Simulation summary

| Compound | Space group | System | Theory | Remark | Result | lab value |
|---|---|---|---|---|---|---|
| Mg4MnSTe4 | I-4 | (100)-oriented surface, thickness t = 4.9 Å | DFT (PBEsol) | - | γ_surf 0.53 J m⁻² | - |
| intermetallic CaBi | P6_3/mmc | (10-10)-oriented surface, thickness t = 4.2 Å | DFT (PBEsol) | doubtful | D(E) averaged from about 0.2 eV below to about 0.2 eV above E_F 0.387 states/eV per atom | - |
| vanadium tin oxide VSnO4 | I4_1md | (100)-oriented surface, thickness t = 9.8 Å | DFT (PBEsol) | - | D(E) averaged from about 0.2 eV below to about 0.2 eV above E_F 0.300 states/eV per atom; spin polarisation of the electronic states near the Fermi level 59.57 %; maximum site-projected spin moment 1.075 μB | - |
| lanthanum lutetium scandium oxide La2LuScO6 | P-6m2 | - | SevenNet-0 (machine-learned potential) | - | lowest Γ-point phonon frequency excluding acoustic modes (imaginary reported as negative) 67.75 cm^-1 | - |
| niobium sulfide NbS | P3m1 | Na replacing Nb (Na(Nb)), 1/18 substitution | r2SCAN meta-GGA | - | D(E) averaged from about 0.4 eV below to about 0.4 eV above E_F 0.547 states/eV per atom | - |
| Sc2Te3 | C2/m | (010) surface, 6.1 Å film | HSEsol | doubtful: it includes the strain energy of another functional's geometry | γ_surf 0.45 J m⁻² | - |
| magnesium cadmium zinc sulfide MgCd2ZnS4 | I-4 | neutral Zn on the Cd site (Zn(Cd)) (site 2 of 2), 32-atom supercell, elemental reference states | HSE06 hybrid DFT | doubtful: it includes the strain energy of another functional's geometry | formation energy E_f -0.27 eV | - |
| Ta2MoGe2Si4 | C2 | (001) surface, 19.8 Å film | vdW-DF-cx | doubtful: it includes the strain energy of another functional's geometry | γ_surf 2.23 J m⁻² | - |
| intermetallic Ni2InGa2 | - | (10-10)-oriented film, slab thickness of about 11 Å, indexed in the ordered cell, Ga atoms nearest the surface replaced with Zn | HSE06 hybrid DFT | - | work function Φ 4.46 eV | - |
| CsCl-type LaTl | - | - | mBEEF | - | computed band gap E_g 0.00 eV | - |
| intermetallic Ag3Cu | P-6m2 | (11-20)-oriented surface, thickness t = 4.2 Å | r2SCAN meta-GGA | - | average nearest-neighbor distance 2.641 angstrom; height difference between the highest and lowest nuclei in the film 2.816 angstrom; shortest interatomic distance 2.319 angstrom | - |
| SrTiO3 | P21/m | (100) surface, 5.4 Å film | HSE06 hybrid DFT | - | computed min. direct gap 4.656 eV | bulk SrTiO3 (cubic perovskite, Pm-3m): smallest direct gap = 3.77 eV (single crystal, 300 K, spectroscopic ellipsometry) |
| indium aluminum gallium selenide In2AlGaSe4 | P1 | - | HLE16 | - | hole conductivity effective mass (directional harmonic mean) 0.436 m_0 | - |
| intermetallic LuAgSn | P31m | Sb replacing Sn (Sb(Sn)) (next to 3 Ag and 6 Lu), 1/9 substitution | PET-MAD-S 1.6 (machine-learned potential) | - | energy of substitution -0.41 eV | - |
| Ta3Mo | P21/m | (010) surface, 9.2 Å film | DFT (PBEsol) | - | work function Φ 4.77 eV | - |
| Bi2Sb2Te3 | R-3m | (11-20)-oriented surface, thickness t = 8.7 Å | MS-B86bl | - | ionisation energy 4.30 eV | - |